Calculated properties

Formula, Symmetry, System, Method, Bulk modulus [GPa], lab value
FeCoSi, P-62m, -, r2SCAN meta-GGA, 205, -
CoRhIn2, Fm-3m, -, r2SCAN meta-GGA, 141, -
Fe2CoSb3, P6_3/mmc, -, r2SCAN meta-GGA, 90, -
Cu2MoO5, I4_1/a, -, r2SCAN+U, 103, -
CsTlFe2O4, P1, -, r2SCAN+rVV10, 35, -
AgBBr4, I-4, -, r2SCAN meta-GGA, 12, -
Sc3Co4Pd2In3, P-3m1, -, r2SCAN meta-GGA, 115, -
Rh2TaSn, I4/mmm, -, r2SCAN meta-GGA, 223, -
ZrTa2N2, R-3m, -, DFT (PBEsol), 284, -
Mn3SiC, Cmcm, -, r2SCAN meta-GGA, 187, -
Cu2MgSiSe4, I-4, -, r2SCAN meta-GGA, 65, -
Mn11Pb2As6, P-3m1, -, r2SCAN meta-GGA, 59, -
BiOF, P2_13, -, r2SCAN meta-GGA, 41, -
Fe4CoSiB2, I4/mcm, -, r2SCAN meta-GGA, 210, -
ZnCO3·5H2O, P21/c, -, r2SCAN+rVV10, 40, -
Cu4PtO5, Cccm, -, r2SCAN+U+rVV10, 173, -
Fe2GaCrO6, R3, -, r2SCAN+U, 225, -
Y2BeO4, I4/mmm, -, r2SCAN meta-GGA, 202, -
Y3In2, P4/mbm, -, r2SCAN meta-GGA, 60, -
Mn2FeReO6, R3, -, r2SCAN+U, 160, -
Mn5Fe2O8, P1, -, r2SCAN+U, 150, -
NaSn, R-3m, -, r2SCAN meta-GGA, 25, -
B2O3, I2_13, -, r2SCAN meta-GGA, 1, "B2O3 (Cmc21): bulk modulus = 169 GPa (powder, synchrotron X-ray diffraction in a diamond anvil cell)"
Pd3Sn2S2, R-3m, -, r2SCAN+rVV10, 80, -
Mn2Ni2GeSb, I-42d, -, r2SCAN meta-GGA, 114, -
FeRhIn6, Pmn2_1, -, DFT (PBEsol), 87, -
NaCuMn3Se4, P-43m, -, r2SCAN meta-GGA, 42, -
Ir4CuIn4, Imm2, -, r2SCAN meta-GGA, 154, -
Na2MgSc2Te5, P3m1, -, r2SCAN+rVV10, 37, -
CeMnFeB6, Imm2, no spin, r2SCAN meta-GGA, 254, -
Ti4FeC5, I4/m, -, r2SCAN meta-GGA, 252, -
NaAg(NO3)F, P2_12_12_1, -, r2SCAN meta-GGA, 25, -